DFT results

At the MACE-MPA-0+D3(BJ) (machine-learned potential) level, Sr₂AsPS₆ [No. 146] shows a volume per atom of 24.9 A^3/atom.
According to DFT (r2SCAN), gallium tantalate [No. 65] (+2% uniaxial strain along [100]) has a strain energy per atom of 7.273 meV/atom and a uniaxial stress σ (positive in tension) of 10.79 GPa.
At the MS-B86bl level, Al₈Pt₃Ni [No. 221] shows a mean density of states in a window of roughly ±0.4 eV centred on EF of 0.405 states/eV per atom.
At the DFT-PBEsol level, MgZrSi [No. 187] shows a bulk modulus of 96 GPa.
According to optB86b-vdW, SnY₂C [No. 166] has a mean density of states in a window of roughly ±0.2 eV centred on EF of 0.343 states/eV per atom and an average Fermi velocity of 5.478 10⁵ m/s.
According to DFT (r2SCAN), ZnGaAsS [R3m] (on the lattice of CdGaAsS) has an average nearest-neighbor distance ⟨dNN⟩ of 2.473 Å and a ⟨d⟩ from the Zn site to its 4 NNs of 2.511 Å.
At the hybrid DFT (HSE06) level, YGe₂TaO₈ [No. 119] (on the lattice of ScGe2TaO8) shows a calculated smallest valence-to-conduction band gap at the same k-point of 5.780 eV.
According to r²SCAN+rVV10, nickel disilicide [No. 225] (+1.2% biaxial strain in the (111) plane) has a mean density of states in a window of roughly ±0.2 eV centred on EF of 0.277 states/eV per atom, an average Fermi velocity of 6.559 10⁵ m/s, a directionally averaged bare plasma frequency of 5.391 eV, a ħω_p,ab of 5.424 eV, an ωp ∥ c of 5.327 eV and a direction-averaged resistivity scaling figure of merit (ρ0λ) of 13.81 10⁻¹⁶ Ω m². Measurements on unstrained NiSi2 (Fm-3m) find a plasma energy of 4.6 eV (Drude fit to optical constants). Measurements on unstrained NiSi2 (Fm-3m) find a plasma energy of 4.6 eV.
According to DFT (r2SCAN), Li₂TeBr₄I₂ [No. 87] has a volume per atom of 36.6 A^3/atom.
According to DFT (r2SCAN), InAl6P7 [R3m] has a transverse elastic wave velocity in the polycrystal of 4.188 km s⁻¹ and a θD from the mean sound velocity of 500.7 K.
According to hybrid DFT (HSE06), Mg2HfZrN4 [P2/m] (+1.2% biaxial strain in the (010) plane) has a calculated electronic band gap of 2.08 eV.
According to DFT-PBEsol, AlCoPtTa [No. 99] has a mean density of states in a window of roughly ±0.2 eV centred on EF of 0.559 states/eV per atom, an average Fermi velocity of 3.531 10⁵ m/s, a modulus of rigidity (Hill average) of 110.4 GPa, an aggregate Young's modulus Y (VRH) of 285.7 GPa, a stiffness matrix element C11 of 371.2 GPa and a stiffness matrix element C12 of 147.9 GPa.
At the r²SCAN+D3(BJ)-ATM level, Rb3LuCl6 [R-3] (remark: doubtful) shows a mh* (harmonic average over directions) of 1.636 m0.
At the r²SCAN+D3(BJ)-ATM level, CdHgZn2S4 [R3m] shows a heat of formation of -0.76 eV per atom.
According to PET-OMat-S (machine-learned potential), Ga₃AlAg₆La₂ [No. 187] (remark: without LO-TO splitting) has a highest phonon wavenumber at q = 0 (without LO–TO splitting) of 262 cm^-1.
At the DFT-PBEsol level, Zn₄Be₄S₇Se [No. 156] shows a mean long-wavelength refractive index of 2.409 and a ne − no of 0.049.
According to DFT (LDA), Sc₆Y₂C [No. 225] (on the lattice of Y2Sc6O) has a mean density of states in a window of roughly ±0.2 eV centred on EF of 1.620 states/eV per atom.
At the DFT-PBEsol level, SrO2 [Cmcm] shows a calculated electronic band gap of 2.59 eV.
At the DFT-PBEsol level, NiPdZn2As2 [P-4m2] (-1.5% uniaxial strain along [100]) shows a volume per atom of 15.8 A^3/atom.
At the DFT-PBEsol level, La2Se3S [Imm2] (remark: doubtful) shows a mh* (harmonic average over directions) of 0.522 m0.
At the HSEsol level, SnGeSi [No. 164] (remark: doubtful) shows a calculated electronic band gap of 0.22 eV.
According to DFT (r2SCAN), Al₂GaP₃ [No. 156] (at 8 GPa) has a volume per atom of 18.9 A^3/atom.
At the PBE0 level, Zn₄S₃Te [No. 160] (-4.5% uniaxial strain along [0001]) shows a calculated smallest valence-to-conduction band gap at the same k-point of 2.089 eV, a strain energy per atom of 15.34 meV/atom and a uniaxial stress σ (positive in tension) of -4.873 GPa.
According to DFT (r2SCAN), Hg₅S₄Te [No. 119] (remark: without LO-TO splitting) has a highest phonon wavenumber at q = 0 (without LO–TO splitting) of 256 cm^-1.